At the N12 level, CdBeO2 (P-4m2, tetragonal) (remark: doubtful) shows an εs of 11.

According to r²SCAN, LaK2RbCl6 (R3, rhombohedral) (+4.5% uniaxial deformation along [0001], cell otherwise fixed) has an εs of 5.

At the GGA-PBEsol level, K2ClBr (R-3m) shows an εs of 5.

At the GGA-PBEsol level, 3R-CuYO2 shows an εs of 11.

At the GGA-PBEsol level, LuRb3Cl6 (R-3, rhombohedral) shows an εs of 6.

Measurements on unstrained KNbO3 (Amm2) find a static permittivity of 1000 (component associated with r42). At the r²SCAN level, rhombohedral perovskite potassium niobium oxide (uniaxially strained by -1.5% along [1-100]) shows an εs of 83.

At the r2SCAN+D3(BJ)-ATM level, In2SiGeO6 (P31m, trigonal) shows an εs of 8.

Experimentally, Zn2V2O7 (C2/c) has a static permittivity of 9.67 (polycrystal, microwave dielectric measurement). At the GGA-PBEsol level, alpha-zinc pyrovanadate shows an εs of 10.

According to GGA-PBEsol, PbCa2SrTe3Se (Pm, monoclinic) has an εs of 21.

According to r²SCAN, Ga2MgS2Te2 (C2, monoclinic) has an εs of 9.

At the GGA-PBEsol level, MgZn4Te5 (I-4) shows an εs of 11.

At the r²SCAN level, PbSrNa2Br6 (R3, rhombohedral) shows an εs of 8.

At the r2SCAN+D3(BJ) level, CaIn2O4 (calcium indium oxide) (Fd-3m, cubic) (fixed CaY2O4 cell) shows an εs of 11.

Experimentally, Ta2O5 (phase not stated) at ambient pressure has a static permittivity of 25 (298 K, approximate). At the r²SCAN level, B-tantalum(V) oxide (at a pressure of 6 GPa) shows an εs of 31.

At the r²SCAN level, Ga3AlP2Sb2 (C2, monoclinic) shows an εs of 13.

At the r²SCAN level, Be3HgS3Se (R3m, rhombohedral) shows an εs of 10.